Simulation summary

According to DFT-LDA, ordered Zr2As0.75P0.25 (space group #107) has a calculated bandgap of 0.00 eV.
According to BEEF-vdW, 1T-TaSe2 has a calculated bandgap of 0.00 eV. When TaSe2 (P63/mmc) is measured, the band gap is 0 eV (a metal, no gap).
At the HSE06 hybrid DFT level, Ga2AlNP2 (space group #119) (-2.4% biaxial strain in the (001) plane) shows a calculated bandgap of 1.29 eV.
At the DFT (PBEsol) level, Nb2TaMo3 (space group #99) shows a calculated bandgap of 0.00 eV.